DFT results

wurtzite magnesium oxide was studied in PW91, where its volume per atom equals 12.3 Å3/atom. In experiments on MgO (Fm-3m), the volume is 9.34 Å³/atom (diffraction).
Ni6AuCu2Sn3 in Immm, orthorhombic (-1% biaxial strain in the (100) plane) was studied in MACE-MPA-0 (machine-learned potential), where its volume per atom equals 13.7 Å3/atom.